| crystal | space group | functional | remark | result | experiment |
|---|---|---|---|---|---|
| trigonal CdBeSSe | P3m1, trigonal | vdW-DF-cx | doubtful | elastic stiffness c44 20.68 GPa; ν_VRH 0.199; aggregate compressional wave velocity VP 3.011 km/s; transverse wave speed cT in a polycrystalline solid 1.847 km/s; ΘD (elastic) 221.5 K | - |
| rhombohedral MgNiTi2O6 | R3, rhombohedral | rigid-ion Morse (force field) | - | elastic stiffness c44 58.74 GPa; ν_VRH 0.294; aggregate compressional wave velocity VP 7.986 km/s; transverse wave speed cT in a polycrystalline solid 4.315 km/s; ΘD (elastic) 655.2 K | - |
| rhombohedral Ge2STe | R-3m, rhombohedral | PET-OMAD-S (machine-learned potential) | - | elastic stiffness c44 59.70 GPa; ν_VRH 0.225; aggregate compressional wave velocity VP 4.538 km/s; transverse wave speed cT in a polycrystalline solid 2.704 km/s; ΘD (elastic) 316.6 K | - |
| trigonal YScN2 | P3m1, trigonal | MACE-MPA-0 (machine-learned potential) | - | elastic stiffness c44 141.1 GPa; ν_VRH 0.196; aggregate compressional wave velocity VP 8.562 km/s; transverse wave speed cT in a polycrystalline solid 5.266 km/s; ΘD (elastic) 732.7 K | - |
| cubic LiCd3 | Pm-3m, cubic | PBEsol | - | elastic stiffness c44 24.30 GPa; ν_VRH 0.346; aggregate compressional wave velocity VP 3.110 km/s; transverse wave speed cT in a polycrystalline solid 1.507 km/s; ΘD (elastic) 187.9 K | - |
| hexagonal Mg2MoN2F | P-6m2, hexagonal | PET-MAD-S 1.6 (machine-learned potential) | - | elastic stiffness c44 21.06 GPa | - |
| fcc Ir | Fm-3m, cubic | r²SCAN+rVV10 | - | elastic stiffness c44 290.2 GPa | C44 270 GPa (0 K) |
| fluorite-type Al2Cu | Fm-3m | PBEsol | - | elastic stiffness c44 65.20 GPa; ν_VRH 0.262; aggregate compressional wave velocity VP 6.630 km/s; transverse wave speed cT in a polycrystalline solid 3.768 km/s; ΘD (elastic) 497.6 K | Al2Cu (I4/mcm): Poisson's ratio 0.34 (4.2 K, ultrasonic pulse-echo), Debye temperature 402 K (single crystal, from elastic constants, pulse-echo-overlap elastic constants at 4.2 K) |